* rhombohedral Ge2MgO6Zn [R3]: PW91 mh* (harmonic average over directions) 2.261 m_e
* rhombohedral Al2GaO6Sc [R3]: DFT-LDA (remark: doubtful) mh* (harmonic average over directions) 4.445 m_e
* monoclinic AlGaInN4Sc [Cm]: DFT (PBE) mh* (harmonic average over directions) 0.622 m_e
* zircon (O4SiZr): PBE0@PBE calculated band gap 7.5 eV; vs measured: band gap = 7.1 eV (estimate from synchrotron-excited luminescence spectra)
* rhombohedral AlGaO6Sc2 [R3], +3.6% biaxial strain parallel to (0001): hybrid DFT (HSE06) calculated band gap 5.3 eV
* rhombohedral ordered Sn0.2Ge0.8 [R3m], +2.4% biaxial strain parallel to (010): MACE-MPA-0 (machine-learned potential) average volume per atom 26 Å³/atom
* MgO [Fm-3m]: DFT (r2SCAN) melting temperature Tm 3125 K; vs measured: melting point = 3098 K (handbook value)
* orthorhombic InS [Pnnm], input structure in space group P21/c: MACE-MPA-0 (machine-learned potential) (remark: doubtful: it relaxed to a cell whose proportions differ from the given one's by over 8%) average volume per atom 25 Å³/atom; vs measured: volume = 23.29 Å³/atom (diffraction)
* fluorite-type PtSn2 [Fm-3m], -2.4% biaxial strain in the (001) plane: DFT (PBE) (remark: without LO-TO splitting) top zone-centre optical mode 148 1/cm
* Ba2LaTaO6 [Amm2]: DFT (PBE) enthalpy of formation -3.0 eV/atom
* orthorhombic Br2HHgNa [Pmmm], at 5 GPa: DFT (PBE) lattice constant a 3.583 Å, unit-cell parameter b 3.694 Å, lattice parameter c 7.892 Å, calculated density 6.112 g cm⁻³, average nearest-neighbor distance 2.504 Å, mean Hg-site bond distance (CN = 2) 1.791 Å
* trigonal ordered WS1.75Se0.25 [P3m1], -0.5% biaxial strain parallel to (0001): PET-MAD-S 1.6+D3(BJ) (machine-learned potential) average volume per atom 18 Å³/atom
* orthorhombic BiCa2NbO6 [Amm2]: DFT (r2SCAN) (remark: doubtful) mh* (harmonic average over directions) 1.665 m_e
* rhombohedral Al4GaO12Sc3 [R3]: SevenNet-l3i5 (machine-learned potential) modulus of rigidity (Hill average) 97.38 GPa, Young's modulus (Voigt–Reuss–Hill average) 250.0 GPa, elastic stiffness coefficient c11 361.7 GPa, elastic stiffness coefficient c12 166.0 GPa, elastic stiffness coefficient c13 105.7 GPa, elastic stiffness coefficient c33 282.3 GPa
* Cl6IrRu, two-dimensional crystal: LDA (VWN) total magnetic moment per atom 0.1 Bohr magnetons per atom
* Zr2NbV2Re [C2/m], -3% biaxial strain in the (010) plane: PET-MAD-S 1.6 (machine-learned potential) average volume per atom 17 Å³/atom
* CsCl-type MnNi: PET-OMat-S (machine-learned potential) (remark: without LO-TO splitting) top zone-centre optical mode 243 1/cm
* hexagonal MoP [P6_3/mmc]: DFT (PBEsol) average volume per atom 14 Å³/atom; vs measured: MoP (P-6m2): volume = 14.35 Å³/atom (diffraction)
* tetragonal ordered ZnS0.2Se0.8 [I-4m2]: DFT (PBEsol) calculated Eg^dir 1.345 eV; vs measured: ZnS0.2Se0.8 (P63mc): band gap = 2.84 eV (nanostructure, UV-vis absorption edge)
* NbWS2Te2 [P-6m2], -3.6% biaxial strain in the (0001) plane: DFT-LDA D(E) averaged from about 0.2 eV below to about 0.2 eV above EF 0.553 states/eV per atom
* rhombohedral C3Si3Sn2 [R3m]: DFT-LDA enthalpy of formation 0.4 eV/atom
* monoclinic ordered Ga0.5Al0.5Sb [Cm]: r2SCAN+D3(BJ) average electron effective mass 0.11 m_e
* monoclinic Al3As4B5N4 [Cm]: DFT (PBE) calculated density 3.567 g cm⁻³, average nearest-neighbor distance 1.770 Å, lattice constant a 13.88 Å, unit-cell parameter b 2.675 Å, lattice parameter c 12.40 Å, lattice angle β of the conventional cell 97.27 deg
* monoclinic C5Si5SnTa [Cm]: MACE-MPA-0 (machine-learned potential) modulus of rigidity (Hill average) 62.60 GPa, Young's modulus (Voigt–Reuss–Hill average) 165.9 GPa